DFT results

| compound | symmetry | system | method | remark | V/N [Å³/atom] | lab value |
|---|---|---|---|---|---|---|
| NbHf3C2N2 | P4mm | - | SCAN | - | 11.6 | - |
| Au2ThAg2Se4 | C2/m | - | DFT-PBEsol | - | 21.6 | - |
| ordered MgAs0.5P3.5 | P1 | -2% (001) biaxial strain | DFT-r2SCAN | - | 19.6 | - |
| beta-Zn2BaAs2 | - | - | optB86b-vdW | - | 22.8 | Zn2BaAs2 (Pnma): volume 23.19 Å³/atom (diffraction) |
| Mg2SrN2 | P-3m1 | uniaxial [1-100] strain of -0.75% | DFT-r2SCAN | - | 14.3 | - |
| MoV5 | P-3m1 | -1.2% (0001) biaxial strain | HISS | doubtful: it relaxed to a cell whose proportions differ from the given one's by over 8% | 13.2 | - |
| Ga3Mg6Si2Ge | C2 | -0.8% (001) biaxial strain | DFT-HSE06 | - | 19.3 | - |
| TeAsF | P3m1 | - | r2SCAN+D3(BJ) | - | 20.8 | - |
| Al4CuAg3 | P4/mmm | - | TM | - | 15.4 | - |
| ZrLiCsF6 | P312 | - | DFT-r2SCAN | - | 18.6 | - |
| As2O3 | P31c | at 10 GPa | DFT-r2SCAN | - | 11.9 | As2O3 (P21/c) at ambient pressure: volume 16.56 Å³/atom (diffraction) |
| SnInSb2 | R-3m | - | DFT-r2SCAN | - | 28.6 | - |
| Te2As2S | R-3m | - | HSE06+D3 | - | 25.0 | - |
| Al4CuPtRh2 | R-3m | - | DFT-HSE06 | - | 13.4 | - |
| LaScAs | P4/nmm | - | MACE-MPA-0 (machine-learned potential) | - | 24.5 | - |
| SrRbCO3F | P-6m2 | - | DFT-PBEsol | - | 16.4 | volume 16.65 Å³/atom (293 K, diffraction) |
| LiMgHgAs | F-43m | - | SCAN+rVV10 | - | 18.5 | - |
| ordered CdSe0.2Te0.8 | R3m | -1% (0001) biaxial strain | Stillinger-Weber (force field) | - | 32.2 | - |
| Al4In2N5As | Cm | - | DFT-HSE06 | - | 13.6 | - |
| ZrSe2 | Cmc21 | - | rVV10 | - | 26.4 | - |
| Ni4SnSiO8 | F-43m | at 8 GPa | LDA+U | - | 9.3 | - |
| B2 IrAl | Pm-3m | -0.75% uniaxial strain along [001] | DFT-HSE06 | - | 13.2 | - |
| Cu3SrBa2O6 | C2/m | +0.8% (100) biaxial strain | DFT-r2SCAN | - | 14.6 | - |
| TiMoN2 | Pnnm | - | DFT-PBEsol | - | 9.6 | - |
| WAlS4 | C2/m | - | vdW-DF3-opt2 | - | 18.2 | - |
| B3P2Sb | P3m1 | +0.5% (0001) biaxial strain | DFT-PBEsol | - | 13.7 | - |
| TlLiS2 | P-4m2 | - | PBEsol+D3(BJ) | - | 22.3 | - |
| ZnPd3 | I4/mmm | - | DFT-HSE06 | - | 14.7 | - |
| VS | P-6m2 | - | DFT-PBEsol | - | 12.7 | VS (P63/mmc): volume 14.21 Å³/atom (diffraction) |
| AuNiRhTa | I-4m2 | - | MACE-MPA-0 (machine-learned potential) | - | 14.9 | - |
| Pb3GeSn2S2Se4 | Amm2 | - | DFT-r2SCAN | - | 27.2 | - |
| LaCu2Ga3 | P6/mmm | - | MACE-MPA-0 (machine-learned potential) | - | 17.7 | - |